[AM05] Ta2Zn3Al3 in Pmmm: calculated E_gap = 0.0 eV
[DFT-LDA] CdPbS3SeSn2 in No. 8: CBM effective mass = 0.20 m_e
[PET-OMat-S (machine-learned potential)] CrNV2 in No. 194: average volume per atom = 11 Å³ per atom
[PET-MAD-S 1.6 (machine-learned potential)] Hg2SSe4Zn3 in No. 160: bulk modulus K = 56 GPa
[optPBE-vdW] AlGaMn4N2 in No. 187: E_form = -0.3 eV/atom
[DFT (PBEsol)] Bi2O2Te in No. 139: density of states within about 0.4 eV of the Fermi energy = 0.074 states/eV per atom
[r²SCAN+SOC] white tin (Sn): density of states within about 0.2 eV of the Fermi energy = 0.444 states/eV per atom, avg. Fermi velocity v_F = 13.11 10⁵ m/s
[r²SCAN+D3(BJ)] C51H33Cl3O4S4 in P1, at 2 GPa (remark: doubtful: the cell isn't fully relaxed): average volume per atom = 10 Å³ per atom [experiment: C51H33Cl3O4S4 (P1) at ambient pressure: volume = 11.00 Å³/atom (150 K, diffraction)]
[DFT (PBEsol)] MgV2O5 in Cmcm, at 12 GPa (remark: doubtful: the result may have an error that comes from the set-up or the analysis): largest local magnetic moment (spin contribution) = 0.660 μB
[DFT (PBEsol)] Al5Ga3N6Sb2 in No. 8: average volume per atom = 14 Å³ per atom
[PBEsol+SOC] UFe4Si4 in I4/m (remark: not the ground state): calculated E_gap = 0.0 eV
[DFT (PBEsol)] AgCu2Sc4Zn in No. 166 (remark: without LO-TO splitting): highest phonon wavenumber at q = 0 (without LO–TO splitting) = 229 cm^-1
[r²SCAN+D3(BJ)] C2MgN2Se2 in No. 14: E_form = -0.1 eV/atom
[DFT (PBEsol)] CuPd3Pt2 in No. 123, uniaxially strained by +1.6% along [100]: calculated E_gap = 0.0 eV
[HSE06 hybrid DFT] CCoIr2Mg in No. 123 (remark: doubtful: the run may have ended in a false, metastable or unconverged electronic or spin state): single-crystal elastic constant C44 = -44.35 GPa
[r2SCAN meta-GGA] INiO6Rb in No. 149: average volume per atom = 15 Å³ per atom
[HSE06 hybrid DFT] Cl4La3NdTe4 in No. 42: calculated E_gap = 1.1 eV
[r²SCAN+rVV10] S4Se2Sn2W in No. 1, ordered, space group Cm: average volume per atom = 23 Å³ per atom
[SCAN] AlInPt in No. 129, +2.25% strain along the [100] axis, no transverse cell relaxation: density of states within about 0.2 eV of the Fermi energy = 0.385 states/eV per atom
[TM] S3Te5Ti4 in No. 8 (remark: doubtful: it includes the strain energy of another functional's geometry): E_form = -1.0 eV/atom
[HSE12s] Ba2O4Ta in No. 139, uniaxially strained by +1.6% along [001]: average volume per atom = 16 Å³ per atom
[r2SCAN meta-GGA] AlB4Mn2Mo in No. 47: bulk modulus K = 220 GPa
[rVV10] C7H11NO5 in No. 2, +2% strain along the [010] axis, no transverse cell relaxation: strain energy = 0.251 meV atom⁻¹, uniaxial stress (tension positive) = 0.458 GPa
[HSE06 hybrid DFT] orthorhombic CaZrO3 in Pnma, -0.8% uniaxial strain along [010]: calculated direct band gap = 5.572 eV, 50th-percentile optical transition energy = 9.999 eV